Computed values

[PBE] rocksalt barium selenide in Fm-3m, #225, (001) in-plane biaxial strain of +1.5%: V/N = 38.1 Å³/atom [measured: unstrained BaSe (Fm-3m): volume = 35.94 Å³/atom (diffraction)]